DFT results

At the HSE06 level, ordered CdS₀.₆Te₀.₄ (Imm2) (remark: doubtful: it includes the strain energy of another functional's geometry) shows a formation energy of -0.68 eV per atom.

According to BEEF-vdW, D022 TaAl3 (I4/mmm) (+2% biaxial strain in the (001) plane) has a density of states within about 0.2 eV of the Fermi level of 0.181 states/eV per atom, a mean Fermi velocity of 3.068 10⁵ m/s, an energy relative to the unstrained cell of 12.08 meV/atom and a mean in-plane stress, positive in tension of 5.884 GPa.

At the r2SCAN level, HgSnS₂ (P3̄m1) (remark: doubtful) shows a calculated smallest direct gap of 0.777 eV.

According to OFR2, IrWO5 (I4mm) has a magnetic moment of 0.31 μB per atom.

According to PET-MAD-S 1.6 (machine-learned potential), ScBS₃ (R3̄c) has a bulk modulus of 77 GPa.

According to HSE06, B2 CoAl (Pm-3m) (+3.6% shear strain between [110] and [001]) has a density of states within about 0.2 eV of the Fermi level of 0.199 states/eV per atom, a mean Fermi velocity of 3.592 10⁵ m/s, an energy relative to the unstrained cell of 7.682 meV/atom and a shear stress of 6.170 GPa.

According to HSE06, ZnSe (zinc monoselenide) (Pmmn) has a calculated smallest direct gap of 2.395 eV. Experimentally, ZnSe (F-43m) has a band gap of 2.82 eV.

According to PBEsol, ordered AlAs₀.₈Sb₀.₂ (I4̄m2) has a volume of 24.1 Å³ per atom.

According to r2SCAN, Pt₅Pr (Cmmm) has a calculated band gap of 0.00 eV.

At the AM05 level, stannite-type CdCu₂GeTe₄ (under uniaxial strain of -0.8% in the [001] direction) shows an energy relative to the unstrained cell of 0.222 meV/atom and a uniaxial stress, positive in tension of -0.291 GPa.

At the r2SCAN level, Sn₂CaAs (P4/mmm) shows a formation energy of -0.39 eV per atom.

At the PBE0 level, Au₂BaO₄ (I4₁/a) (under uniaxial strain of +1.2% in the [001] direction) shows a calculated band gap of 3.77 eV.